First-principles data

orthorhombic HfWGa (space group #74) by r²SCAN → E_f -0.27 eV per atom
orthorhombic AlScIn2N4 (space group #65) by HSE06 → E_f -0.57 eV per atom
InAl2As3 (space group Pmn21) by PET-OMAD-S (machine-learned potential) → E_f -0.34 eV per atom
orthorhombic TiGeO4 (space group #65) by LDA (remark: doubtful: it includes the strain energy of another functional's geometry) → E_f -2.70 eV per atom
Ba4Pt4Zn3Cd (space group Imm2) by BEEF-vdW → E_f -0.71 eV per atom
tetragonal Sc2NbSi2 (space group #127) by PBEsol → E_f -0.74 eV per atom
CsCl-type VRu by MS1 → E_f -0.32 eV per atom
rhombohedral SnPb3SeTe3 (space group #160) by LDA → E_f -0.37 eV per atom
orthorhombic Rh2GeSb (space group #26) by r²SCAN → E_f -0.55 eV per atom
trigonal Sr2TeCl2 (space group #164) by PET-OMat-S (machine-learned potential) → E_f -2.29 eV per atom
trigonal GaAl2N2P (space group #156) by r2SCAN-L (remark: doubtful: it includes the strain energy of another functional's geometry) → E_f -0.70 eV per atom
orthorhombic PtSb2 (space group #58) by r²SCAN → E_f -0.52 eV per atom [observed: PtSb2 (Pa-3): formation enthalpy = -159.6 kJ/mol (powder, high-temperature direct synthesis calorimetry)]